Calculations on CsRbSi2 (C2/c) with r2SCAN yield a magnetic moment of 0.00 Bohr magnetons per atom.
With r2SCAN, we obtain for monoclinic MgAlO(PO4) (#14) a volumetric mass density of 2.72 g cm⁻³, an energy relative to competing phases of -1 meV per atom and an E_coh of 5.81 eV per atom. As measured, MgAlO(PO4) (α, monoclinic) has a density of 2.708 g/cm³ (298 K, calculated from X-ray cell).
Calculations on monoclinic Ba2Cu2ThS5 (#12) with r2SCAN yield an E_f of -1.81 eV per atom.
Calculations on orthorhombic RuAsS (#43) with HSE06 yield a theoretical minimum vertical gap between the valence and conduction bands of 1.59 eV.
With r2SCAN+rVV10, we obtain for monoclinic CsTlP2S6 (#5) a theoretical bandgap of 2.41 eV.
With r2SCAN, we obtain for GdRuSi (P4/nmm) an E_f of -0.85 eV per atom.
With r2SCAN+U+rVV10 fit to orders, mean field, we obtain for trigonal Bi3Mn4O12(NO3) (#149) a Néel temperature in the mean-field approximation from a fit to the energies of magnetic configurations of 19 K.
With r2SCAN, we obtain for MgFe2O4 (R3m) a volume of 10.6 A^3/atom. Measurements on MgFe2O4 (P4122) find a volume of 9.98 Å³/atom (diffraction).
Calculations on Ag2Se (C2/c) with r2SCAN yield a volume of 20.5 A^3/atom. Measurements on Ag2Se (P212121) find a volume of 19.80 Å³/atom (diffraction).
With r2SCAN+U+rVV10, we obtain for Mo2O3 (R-3c) a theoretical bandgap of 3.37 eV.
With HSE06, we obtain for monoclinic HgSc2F8 (#12) a theoretical bandgap of 5.40 eV.
Calculations on Li2BaSnS4 (I-42m) with DD-r2SCANH with spin-orbit coupling yield a theoretical bandgap of 4.31 eV. Measurements on Li2BaSnS4 (I-42m) find a band gap of 3.07 eV (tetragonal).
With r2SCAN, we obtain for monoclinic LiAg3Bi2O6 (#5) an optical dielectric constant calculated with r2SCAN of 6.42.
With PBE, we obtain for Be2BO2N (P3m1) a volume of 6.6 A^3/atom.
With r2SCAN, we obtain for monoclinic SrIn4 (#12) a D(E_F) of 0.16 per eV per atom.
Calculations on triclinic (PCl4)(Cl2)(Br3) (#1) with r2SCAN+D4 yield an E_f of -0.48 eV per atom.